Computed values

K2CoFeO4 (Pc, #7) | r2SCAN+U | mass density 3.42 g/cm^3 | signed distance to the hull of all other phases (positive above) 15 meV per atom
NbC (P63/mmc, #194) | DFT-r2SCAN | V/N 11.5 Å^3/atom; vs experiment: NbC (Fm-3m): volume 11.16 Å³/atom (diffraction)
V5Si2O13 (P1, #1) | r2SCAN+U (remark: the magnetic order is undecided) | magnetic moment per atom 0.35 μ_B/atom
Ta2MnCo3Ir2 (Fmmm, #69) | DFT-r2SCAN | μ0H_a (r2SCAN, self-consistent) 11.4 T | magnetic hardness parameter κ (self-consistent r2SCAN) 3.13 | upper bound on the magnetic energy product calculated self-consistently with r²SCAN 68 kJ/m³ | magnetization μ_0M (r2SCAN) 0.58 T
LiCu3Ni4O8 (C2/m, #12) | DFT-r2SCAN | mass density 6.47 g/cm^3 | signed distance to the hull of all other phases (positive above) 55 meV per atom | E_coh 4.47 eV per atom | N(EF) 0.26 per eV per atom
K2CoMnF6 (P4/mmm, #123) | r2SCAN+U | formation enthalpy -2.86 eV per atom
Li2PbF6 (Fddd, #70) | DFT-r2SCAN | magnetic moment per atom 0.00 μ_B/atom
K2Cu3O4 (C2/m) | DFT-r2SCAN (remark: the magnetic order is undecided) | magnetic moment per atom 0.08 μ_B/atom
fluorite-type AuIn2 | DFT-r2SCAN | shear modulus G 22 GPa | Young's modulus E 59 GPa
VFe (P4/nmm, #129) | DFT-r2SCAN | formation enthalpy -0.11 eV per atom
Lu2CdSe4 (Fd-3m, #227), start: HSE06 | G0W0 from HSE06 | min. Eg^dir (G0W0, HSE06 start) 2.20 eV | Eg^dir − Eg (HSE06+G0W0) 0.00 eV
Na2CuAs (Cmcm) | HSEsol | V/N 20.6 Å^3/atom